DFT results

InAgNi2 (Fm-3m, cubic) by PET-OMat-S (machine-learned potential) (remark: without LO-TO splitting) -> highest zone-center phonon frequency 203 cm-1
A15 Mo3Si (Pm-3n) by PBEsol (remark: without LO-TO splitting) -> highest zone-center phonon frequency 339 cm-1
LiKSe (P4/nmm, tetragonal), on the lattice of KLiTe by LDA (remark: without LO-TO splitting) -> highest zone-center phonon frequency 333 cm-1
zinc-blende AlAs (F-43m), +0.8% uniaxial strain along [001] by PBEsol (remark: without LO-TO splitting) -> highest zone-center phonon frequency 353 cm-1; vs expt.: unstrained AlAs (zinc blende, F-43m): highest zone-centre phonon 363 cm⁻¹ (Raman)
cubic magnesium silicide, +0.5% biaxial strain in the (110) plane by PBEsol (remark: without LO-TO splitting) -> highest zone-center phonon frequency 282 cm-1; vs expt.: unstrained Mg2Si (Fm-3m): highest zone-centre phonon 266.9 cm⁻¹ (300 K, infrared-active TO mode)
2H-silver, at 3 GPa by SCC-DFTB (tight binding) (remark: without LO-TO splitting) -> highest zone-center phonon frequency 109 cm-1
Cu2Ca (I4/mmm, tetragonal) by PET-MAD-S 1.6 (machine-learned potential) (remark: without LO-TO splitting) -> highest zone-center phonon frequency 215 cm-1
RbYTe2 (R-3m) by PBEsol (remark: without LO-TO splitting) -> highest zone-center phonon frequency 180 cm-1
Pt2ZrSi2 (I4/mmm, tetragonal) by PBEsol (remark: without LO-TO splitting) -> highest zone-center phonon frequency 548 cm-1
HfSiC2 (P-4m2, tetragonal) by PBEsol (remark: without LO-TO splitting) -> highest zone-center phonon frequency 744 cm-1
Zn2BeS2Se (P3m1, trigonal) by PET-OMat-S (machine-learned potential) (remark: without LO-TO splitting) -> highest zone-center phonon frequency 569 cm-1
AlCuRh (F-43m, cubic) by r²SCAN (remark: without LO-TO splitting) -> highest zone-center phonon frequency 282 cm-1